Calculated properties

* 6H-SiC [P63mc], +3% uniaxial strain along [0001]: DFT-PBEsol cell parameter a 3.071 Å, c lattice constant 15.56 Å, ρ 3.144 g/cm^3, avg. NN distance r$_{NN}$ 1.892 Å, shortest center-to-vertex distance in the C coordination polyhedron 1.891 Å, longest center-to-vertex distance in the C coordination polyhedron 1.937 Å [experimental value: SiC (6H, P63mc): density 3.22 g/cm³ (ceramic, commercial pressure-densified, proprietary additives); unstrained SiC (moissanite, P63mc): a = 3.08, c = 15.07 Å (6 formula units per cell)]
* rhombohedral sodium azide, under 1.5 GPa: DFT-r2SCAN cell parameter a 3.503 Å, c lattice constant 15.25 Å, ρ 1.998 g/cm^3, avg. NN distance r$_{NN}$ 1.493 Å, shortest center-to-vertex distance in the Na coordination polyhedron 2.439 Å, longest center-to-vertex distance in the Na coordination polyhedron 2.439 Å [experimental value: NaN3 (R-3m) at ambient pressure: a = 3.646, c = 15.223 Å (diffraction); NaN3 (hexagonal, R-3m) at ambient pressure: density 1.846 g/cm³ (293 K)]
* AlB2-type MgB2 [P6/mmm]: DFT-PBEsol cell parameter a 3.067 Å, c lattice constant 3.486 Å, ρ 2.685 g/cm^3, avg. NN distance r$_{NN}$ 2.009 Å, mean nearest-neighbour (NN) distance of magnesium for a coordination number of 12 2.485 Å [experimental value: a = 3.086, c = 3.521 Å (hexagonal), density 2.57 g/cm³]
* niobium iron antimonide [F$\bar{4}$3m, cubic]: DFT-PBEsol cell parameter a 5.888 Å, ρ 8.804 g/cm^3, avg. NN distance r$_{NN}$ 2.549 Å, mean nearest-neighbour (NN) distance of antimony for a coordination number of 4 2.549 Å [experimental value: a = 5.956 Å (300 K, powder XRD)]
* B2PSb [R3m], +2% biaxial strain in the (0001) plane: DFT-PBEsol cell parameter a 3.521 Å, c lattice constant 16.91 Å, ρ 4.784 g/cm^3, avg. NN distance r$_{NN}$ 2.045 Å, shortest center-to-vertex distance in the P coordination polyhedron 1.932 Å, longest center-to-vertex distance in the P coordination polyhedron 2.118 Å
* AlGaInP$_3$ [P3m1, trigonal], +1.6% [0001] uniaxial strain: DFT-PBEsol cell parameter a 3.938 Å, c lattice constant 9.879 Å, ρ 3.810 g/cm^3, avg. NN distance r$_{NN}$ 2.401 Å, shortest center-to-vertex distance in the Ga coordination polyhedron 2.384 Å, longest center-to-vertex distance in the Ga coordination polyhedron 2.403 Å
* TiSi$_2$C$_3$ [I$\bar{4}$m2, tetragonal], +3% equibiaxial strain in (001): DFT-PBEsol cell parameter a 3.238 Å, c lattice constant 13.22 Å, ρ 3.357 g/cm^3, avg. NN distance r$_{NN}$ 1.936 Å, shortest center-to-vertex distance in the Si coordination polyhedron 1.913 Å, longest center-to-vertex distance in the Si coordination polyhedron 1.939 Å
* CuAu-ordered GaAlAs2 [P-4m2]: DFT-PBEsol cell parameter a 4.024 Å, c lattice constant 5.681 Å, ρ 4.450 g/cm^3, avg. NN distance r$_{NN}$ 2.461 Å, shortest center-to-vertex distance in the As coordination polyhedron 2.459 Å, longest center-to-vertex distance in the As coordination polyhedron 2.467 Å
* D03 AlCu$_3$, under 5 GPa: DFT-r2SCAN cell parameter a 5.722 Å, ρ 7.714 g/cm^3, avg. NN distance r$_{NN}$ 2.478 Å, shortest center-to-vertex distance in the Al coordination polyhedron 2.478 Å, longest center-to-vertex distance in the Al coordination polyhedron 2.478 Å, (V − V$_0$)/V$_0$ -3.033 % [experimental value: AlCu3 (β1, Fm-3m) at ambient pressure: a = 5.84 Å (unstable phase, about 300 C)]
* KO$_3$Br [R3m, rhombohedral], +3.6% equibiaxial strain in (0001): DFT-r2SCAN cell parameter a 6.170 Å, ρ 3.215 g/cm^3, avg. NN distance r$_{NN}$ 1.927 Å, shortest center-to-vertex distance in the K coordination polyhedron 2.941 Å, longest center-to-vertex distance in the K coordination polyhedron 3.136 Å, out-of-plane strain ε$_⊥$ for the (0001) orientation -4.227 % [experimental value: unstrained KO3Br (KO3Br type, R3m): a = 6.015, c = 8.142 Å; unstrained KO3Br (R3m): density 3.27 g/cm³]
* yttrium nickel borocarbide [I4/mmm, tetragonal]: DFT-PBEsol cell parameter a 3.503 Å, c lattice constant 10.32 Å, ρ 6.292 g/cm^3, avg. NN distance r$_{NN}$ 1.847 Å [experimental value: a = 3.526 Å (diffraction)]
* PdTe2 [P-3m1], +1.6% biaxial strain in the (0001) plane: DFT-PBEsol cell parameter a 4.106 Å, c lattice constant 4.973 Å, ρ 8.271 g/cm^3, avg. NN distance r$_{NN}$ 2.712 Å, shortest center-to-vertex distance in the Te coordination polyhedron 2.712 Å, longest center-to-vertex distance in the Te coordination polyhedron 2.712 Å [experimental value: unstrained PdTe2 (CdI2 type, P-3m1): a = 4.04 Å, density 8.29 g/cm³ (polycrystal)]
* delafossite copper(I) gallium oxide [R$\bar{3}$m, rhombohedral], +1.2% equibiaxial strain in (0001): DFT-PBEsol cell parameter a 3.009 Å, c lattice constant 17.05 Å, ρ 6.155 g/cm^3, avg. NN distance r$_{NN}$ 1.883 Å, shortest center-to-vertex distance in the Ga coordination polyhedron 2.004 Å, longest center-to-vertex distance in the Ga coordination polyhedron 2.004 Å [experimental value: unstrained CuGaO2 (R-3m): density 6.034 g/cm³ (X-ray); unstrained CuGaO2 (delafossite, R-3m): a = 2.98, c = 17.1 Å]
* InGaN2 [R-3m], +3% uniaxial strain along [0001]: DFT-PBEsol cell parameter a 3.117 Å, c lattice constant 15.89 Å, ρ 7.920 g/cm^3, avg. NN distance r$_{NN}$ 2.200 Å, shortest center-to-vertex distance in the In coordination polyhedron 2.310 Å, longest center-to-vertex distance in the In coordination polyhedron 2.310 Å
* Al$_6$WNb [Cmmm, orthorhombic]: DFT-PBEsol cell parameter a 5.379 Å, b 8.412 Å, c lattice constant 5.383 Å, ρ 5.981 g/cm^3, avg. NN distance r$_{NN}$ 2.687 Å
* InGa2As3 [I-4m2]: DFT-PBEsol cell parameter a 4.102 Å, c lattice constant 17.46 Å, ρ 5.417 g/cm^3, avg. NN distance r$_{NN}$ 2.491 Å